DFT results

NiS2O7 (P21/c), temperature: 300 by Boltzmann equation in PET-OMat, on a structure that the potential relaxed and DFT didn't => ratio of coherences' conductivity κC to total lattice thermal conductivity at room temperature (Boltzmann equation, machine-learned force field) 25.09 %, relative contribution of four-phonon processes to the scattering of heat-carrying modes at room temperature, from the Boltzmann transport equation with a machine-learned potential 19.9 %, phonon MFP at 50% of cumulative κL at room temperature from the Boltzmann transport equation with an MLIP 12.4 nm, phonon thermal conductivity along a at room temperature from the BTE with MLIP force constants 1.89 W m-1 K-1, b-axis lattice thermal conductivity at room temperature (machine-learned interatomic potential, phonon BTE) 1.43 W m-1 K-1, κL along c at room temperature (MLIP-BTE) 1.71 W m-1 K-1
U2Re2C3 (C2/m) by DFT-r2SCAN => volume 13.9 Å^3/atom
TeO2 (Fdd2) by DFT-HSE06 => volume 16.4 Å^3/atom [observed: TeO2 (P41212): volume 14.66 Å³/atom (diffraction)]
MnCd3O4 (Cmmm) by r2SCAN+U => shear modulus μ 55 GPa, Young's modulus E 147 GPa
HfTi3OsIr3Sb4 (R3m) by DFT-r2SCAN => E_form -0.81 eV/atom
zinc blende BP by HSE06+D3 => volume 11.3 Å^3/atom [observed: volume 11.68 Å³/atom (diffraction)]
Cd3O2Se (Cmcm) by r2SCAN+rVV10 => volume 17.3 Å^3/atom
Pd5Te2 (C2/m) by DFT-r2SCAN => plasma energy (minimum over polarisation directions) 3.09 eV, intermediate principal plasma energy normalized to the largest 0.94, average interband ε2 from 800 to 2500 nm 37.7
Ti5Ge2N8 (R-3m) by r2SCAN, for the best-conducting or the mean polarisation (remark: above a zero of ε1 at 1.23 eV that is too damped to count) => lowest plasmon excitation energy (polarization-averaged or polarized along the best-conducting direction) 14.84 eV
RuTa3 (P4/mmm), spin-orbit: if heavy by the Boltzmann equation for a metal (r2SCAN, scaled by Ziman's formula, with PBEsol's spin-orbit correction) => ρph(77 K) from Ziman's resistivity formula 1.34 μΩ·cm
Al4PbBaO8 (Pm) by DFT-r2SCAN => E_form -3.01 eV/atom
GaPSe4 (I-4) by DFT-r2SCAN => calculated Eg 1.82 eV